{"formula": "(11-20)-oriented MgPbSe3Sn surface", "sg": "No. 156", "case": "6.2 Å slab", "xc": "WC", "remark": "doubtful: it includes the strain energy of another functional's geometry", "E_surf [J/m^2]": 0.54}
{"formula": "TeY5", "case": "thin (110)-oriented layer, t ≈ 13 Å, outermost Y atoms replaced with Lu", "xc": "PBEsol", "DOS within ~0.2 eV of E_F [states/eV per atom]": 1.401}
{"formula": "ordered RhIn0.2Al0.8", "sg": "No. 123", "case": "Zn on the Al site (Zn(Al)) (site 1 of 2), 1-in-16 replacement", "xc": "HSEsol", "DOS within ~0.4 eV of E_F [states/eV per atom]": 0.186}
{"formula": "B2CaH8", "sg": "No. 84", "case": "Sr on the Ca site (Sr(Ca)), 1-in-4 replacement", "xc": "r2SCAN", "substitution energy E_sub [eV]": -0.31}
{"formula": "(11-20)-oriented AuGaSc surface", "sg": "No. 194", "case": "4.4 Å slab", "xc": "HSE06", "calculated VBM–CBM gap [eV]": 0.00}
{"formula": "AgRbSe3", "sg": "No. 15", "xc": "HSEsol", "calculated widest DOS gap near the Fermi level E_F [eV]": 1.200, "calculated E_gap (HOMO-LUMO) [eV]": 1.200}
{"formula": "(110)-oriented β-cristobalite-type GeO2 surface", "sg": "No. 122", "case": "7.2 Å slab", "xc": "r2SCAN", "electron affinity (EA) [eV]": 5.54}
{"formula": "PtSSe3V", "sg": "No. 8", "xc": "rVV10", "lattice constant a [Å]": 23.74, "b-axis lattice constant [Å]": 3.617, "unit-cell parameter c [Å]": 6.008, "calculated density [g/cm3]": 6.770, "mean distance to the closest neighbouring atom [Å]": 2.446, "lattice parameter β (conventional cell) [deg]": 101.6}
{"formula": "RhW", "sg": "No. 123", "xc": "WC", "calculated VBM–CBM gap [eV]": 0.00, "experiment": "RhW (phase not stated): band gap 0 eV (a metal, no gap)"}
{"formula": "AlCl6Co", "case": "Rh on the Co site (Rh(Co)) in a sheet, 1-in-4 replacement", "xc": "PBEsol+U", "valence band maximum below the vacuum level [eV]": 6.92}
{"formula": "Al2CaPdSi", "sg": "No. 42", "xc": "r2SCAN", "bulk modulus K [GPa]": 92}
{"formula": "Hf6MnSn2", "sg": "No. 189", "case": "neutral Hf vacancy defect (Vac(Hf)) (13-fold site), calculated in a cell of 27 atoms", "xc": "OFR2", "remark": "doubtful: the average over energy may be far from the value at the Fermi level itself, and can even change the other way", "DOS within ~0.4 eV of E_F [states/eV per atom]": 0.863}
{"formula": "InGaSeTe", "case": "Bi substituting for Se in a sheet, 1 in 9", "xc": "r2SCAN+D3(BJ)-ATM", "calculated widest DOS gap near the Fermi level E_F [eV]": 1.068, "calculated E_gap (HOMO-LUMO) [eV]": 0.000}
{"formula": "Ag3CsTe2", "sg": "No. 12", "xc": "HSE06", "cell volume per atom [Å³/atom]": 41.3}
{"formula": "Ni2Si", "sg": "No. 139", "xc": "PET-OMat-S (machine-learned potential)", "remark": "doubtful", "cell volume per atom [Å³/atom]": 12.5, "experiment": "Ni2Si (P63/mmc): volume 10.22 Å³/atom (diffraction)"}
{"formula": "PbCl2-type CaF2", "case": "Mg on the Ca site (Mg(Ca)), 1-in-8 replacement", "xc": "ωB97X", "calculated widest DOS gap near the Fermi level E_F [eV]": 14.49, "calculated E_gap (HOMO-LUMO) [eV]": 14.49, "experiment": "undoped CaF2 (Fm-3m): band gap 12.6 eV"}